Be₂CdSe₃ (Fdd2, No. 43), Sb-on-Se substitution by r2SCAN, against HSE06's band edges => E_A − E_V 1.38 eV, distance of the deepest charge transition level from the closer band edge 1.38 eV
BaCa3 (P63/mmc) by r2SCAN+rVV10 => volume 47.9 A^3/atom
Ti₅Si₃B (P6₃/mcm, No. 193) by r²SCAN => modulus of rigidity 121 GPa, modulus of elasticity 291 GPa
Ni₃Zr₂Si (P6₃/mmc, No. 194) by PBEsol => density 7.78 g/cm^3, energy above the lowest-energy combination of other phases 41 meV per atom, density of states at the Fermi level 0.84 per eV per atom
Sc10Sn3Sb3 (P-62m), (0001) surface by r²SCAN (remark: on the Sc side of (0001), next to Sc) => DFT-r2SCAN reaction barrier for H₂ dissociation from the adsorbed molecular precursor 0.00 eV, energy of dissociatively adsorbed H₂ with adjacent fragments, using the r²SCAN functional -1.59 eV, r2SCAN transition-state energy for H₂ dissociation -0.19 eV
perovskite NbCaO₃ by a learned potential, on slabs that it relaxed and DFT didn't => area-weighted surface energy of the Wulff shape (MLIP-relaxed slabs, no DFT relaxation) 1.564 J/m2, Wulff area fraction of the main facet family from slabs relaxed with a machine-learning potential but not with DFT 13 %, flatness of the equilibrium crystal shape from slabs relaxed with a machine-learning potential rather than DFT 1.03, elongation of the Wulff polyhedron based on surface slabs relaxed by a machine-learned force field instead of DFT 1.03, equilibrium morphology sphericity (slabs optimised by ML potential, not by DFT) 0.98
FeAg₂₄Sb₇O₃₂ (P1, No. 1) by r²SCAN => volume 13.7 A^3/atom
Sb₅Se(150) surface (Imm2, No. 44) by r2SCAN+rVV10 => electron work function 4.51 eV
LaYO₄ (Cm, No. 8) by derived from HSE06, and from the study of self-trapping (r2SCAN, with the carrier's self-interaction removed), with any spin-orbit correction => computed energy gap, corrected for any spin-orbit coupling, minus the depth of the self-trapped hole (STH) state measured from the VBM 3.33 eV
Nb₂NiO₆ (Pbcn, No. 60) by r2SCAN+U => volume 11.2 A^3/atom; vs expt.: volume = 11.09 Å³/atom (diffraction)
HfCuSi2 (P4/nmm), (113) surface by r2SCAN+rVV10 => specific surface energy 1.98 J/m2
Nb₄Ti₃BaO₁₇ (Cmcm, No. 63) by r²SCAN => density 4.86 g/cm^3, energy above the lowest-energy combination of other phases 15 meV per atom, crystal binding energy relative to isolated atoms 6.72 eV atom⁻¹
SnCu₈Sr₇O₁₆ (Cm, No. 8) by r2SCAN+U => formation energy -1.86 eV atom⁻¹
Rb2MnO4 (Pnma), (001) surface by r²SCAN => electron work function 3.48 eV
InPd₃Zr₈(001) surface (P4/mmm, No. 123) by r²SCAN => E_ad of H using r²SCAN -0.89 eV, ΔE_OOH* (r2SCAN) 2.939 eV, r2SCAN adsorption energy of H relative to that of OOH -3.83 eV
MgF₂(011) surface (Pbca, No. 61) by r²SCAN => specific surface energy 0.78 J/m2